Computed values

At the G0W0 with the Wannier-Mott model (from r2SCAN) level, Cd$_3$MgS$_4$ (P$\bar{4}$3m) (remark: with the binding by the Wannier-Mott model) shows a calculated optical band gap (G0W0-BSE) of 2.99 eV and a lowest zero-momentum exciton energy E$_X$ (G0W0/BSE) of 2.99 eV.
According to Boltzmann equation in PET-MAD, on a structure that the potential relaxed and DFT didn't, Ga$_2$SeSi (I$\bar{4}$2d) (temperature: 300, grain: 20) has a mean lattice thermal conductivity κ$_L$ at 300 K (BTE, machine learning potential) of 10.33 W m⁻¹ K⁻¹, a κ$_L$ along the highest-κ$_L$ direction (BTE, MLIP, 300 K) of 10.72 W m⁻¹ K⁻¹, a κ$_L$ along the lowest-κ direction at 300 K (MLIP, BTE) of 9.55 W m⁻¹ K⁻¹, a max/min LTC anisotropy at 300 K (MLIP-BTE) of 1.12, a direction-averaged LTC in the isotopically pure limit at 300 K (MLP-based phonon BTE) of 10.53 W m⁻¹ K⁻¹ and an average phonon linewidth-to-frequency ratio at 300 K from the Boltzmann transport equation with a machine-learned interatomic potential of 0.90 %.
At the Meep, on r2SCAN+U level, AgO$_{12}$Ru$_2$V$_3$ (P$\bar{1}$) (gap: own, wavelength: 248, period: 100, width: 30, height: 150) shows a wire-grid polarizer extinction ratio at 248 nm of 20.8 dB and a TM transmittance of the wire-grid polarizer at 248 nm of 48 %.
According to HSEsol, BaF$_4$Mg (Cmc2$_1$) has a ΔH$_f$ of -3.90 eV atom⁻¹.
According to r2SCAN+rVV10, from the Fermi surface, Ta3AlC (Cmcm) has an average plasma frequency ω$_p$ of 3.63 eV.
When Ni2Si (Pbnm, Pnma) is measured, the bulk modulus is 147 GPa (third-order Birch-Murnaghan fit to 75 GPa, X-ray diffraction). At the PBEsol level, θ-Ni$_2$Si (P6$_3$/mmc) shows an incompressibility of 228 GPa.
According to Meep, on r2SCAN, IrO$_4$Ru (Cmmm) has a wire-grid polarizer extinction ratio at 365 nm of 14.2 dB and a TM transmittance of the wire-grid polarizer at 365 nm of 73 %.
According to r2SCAN+rVV10, ilmenite-type ZnGeO3 (R-3) has a D$_{calc}$ of 6.32 g/cm3, a ΔE vs. competing phases of 13 meV per atom and an E$_{coh}$ of 4.68 eV atom⁻¹.
At the r2SCAN level, AlCa$_3$Ga$_3$ (C2/m) shows a magnetic moment of 0.00 μ_B/atom.
As measured, Bi2STe2 (R-3m) has a volume of 32.29 Å³/atom (diffraction). According to rev-vdW-DF2, tetradymite (Bi$_2$STe$_2$) has an atomic volume of 31.8 Å³ per atom.
At the r2SCAN+U level, BaMn$_2$O$_9$P$_2$ (C2) shows a r2SCAN+U BTE phonon MFP at 50% thermal conductivity accumulation at 300 K of 14.4 nm, a Γ$_{4ph}$/Γ$_{total}$ of heat-carrying phonons at 300 K (r2SCAN+U, BTE) of 13.8 % and a fraction of bulk lattice thermal conductivity retained at a grain size of 50 nm (300 K, r2SCAN+U) of 72.2 %.
At the harmonic phonons (r2SCAN+U, with PBEsol+U's Born charges) level, Cu$_6$LuNaO$_8$ (Pm$\bar{3}$) shows a minimum Γ-point optical phonon frequency using r2SCAN with a Hubbard U correction (imaginary modes negative) of 132 cm^-1, a highest Γ-point phonon frequency without LO-TO splitting (r2SCAN+U) of 588 cm^-1, a lowest phonon frequency at cell-doubling wave vectors (r2SCAN+U, negative if imaginary) of 47 cm^-1, a r2SCAN+U most negative phonon frequency (0 if no imaginary modes) of 0 cm^-1, a maximum phonon frequency (r2SCAN+U) of 606 cm^-1 and an average vibrational frequency from r2SCAN with a Hubbard U correction of 321 cm^-1.
According to r2SCAN, the (211) surface of antiperovskite La3AlN (Pm-3m) has a vacuum work function of 2.52 eV.
According to Boltzmann equation in r2SCAN, with Al's mass set to 69.7, Ga2AlN3 (Cmc21) (temperature: 300, grain: 20, mass of: Al, mass: 69.7) has a wave-like tunneling fraction of the lattice thermal conductivity at 300 K from the Boltzmann transport equation in r2SCAN with the mass of one element altered of 0.14 %, a four-phonon contribution to the total scattering rate of heat-carrying phonons at 300 K with one element's mass modified (BTE, r2SCAN) of 5.0 %, a mean free path above which phonons carry half of the heat at 300 K (Boltzmann transport equation, r²SCAN, altered mass for one element) of 404.1 nm, a r2SCAN phonon thermal conductivity in the a direction at 300 K from Boltzmann transport theory with one element's mass artificially altered of 185.06 W m⁻¹ K⁻¹, a b-direction κ$_{ph}$ at 300 K from the Peierls–Boltzmann equation at the r²SCAN level, with one element assigned a different atomic mass of 204.66 W m⁻¹ K⁻¹ and a κ$_L$ along c at 300 K (r2SCAN BTE, mass of one atomic species changed) of 210.16 W m⁻¹ K⁻¹.
At the r2SCANh, of the electrons alone, at long wavelengths level, AsMg$_2$P$_3$Si$_2$ (C2) shows a n$_{max}$ − n$_{min}$ of 0.054 and an index of refraction of 2.757.
At the r2SCAN+U level, Sr3GaWO7 (I4mm) shows a magnetic moment of 0.00 μ_B/atom.
At the r2SCAN+D4 level, Li$_2$O$_{11}$V$_4$ (C2) shows an atomic volume of 11.3 Å³ per atom.
At the HSE06 level, BMn$_2$O$_4$ (P2$_1$/c) shows a Λ$_{50}$ at 300 K (phonon BTE, HSE06) of 22.3 nm and a Γ$_{4ph}$/Γ$_{total}$ of heat-carrying modes (300 K, BTE, HSE06) of 10.2 %.
At the HSE06, of the electrons alone, at long wavelengths level, Al$_2$O$_5$Sr$_2$ (Ima2) shows a n$_{max}$ − n$_{min}$ of 0.017 and an index of refraction of 1.785.
In the lab, MgZnO2 (alloy, P63mc) shows a band gap of 4.5 eV (film). At the HSE06 level, MgZnO2 (Pna21) shows a calculated E$_g$^dir of 3.89 eV.
At the phonons alone in r2SCAN, at 300 K level, V-phase AlSc$_2$Si$_2$ shows an electron λ$_{mfp}$ (300 K, r2SCAN, any SOC correction applied) of 9.0 nm and a resistivity due to electron-phonon scattering at 300 K of 26.76 μΩ·cm.
At the r2SCAN level, CCaLa$_2$ (P$\bar{3}$m1) shows an atomic volume of 31.8 Å³ per atom.
According to PBEsol, SbSn$_5$Te$_4$ (I4/mmm) has a phonon-limited resistivity along the most conductive direction at 300 K of 53.40 μΩ·cm, an electrical resistivity anisotropy ratio (max/min) of 1.49, a phonon contribution to the electrical resistivity at 77 K (Ziman formula) of 12.98 μΩ·cm, a phonon-limited (1/ρ)(dρ/dT) at T = 300 K of 0.342 % per K, an electron momentum relaxation time at 300 K (Drude model) of 9.1 fs and a plasma frequency (PBEsol) of 2.99 eV.
At the r2SCAN level, InS$_6$Y$_3$ (Pnnm) shows a largest principal value of the r2SCAN BTE lattice thermal conductivity tensor at 300 K of 2.63 W m⁻¹ K⁻¹.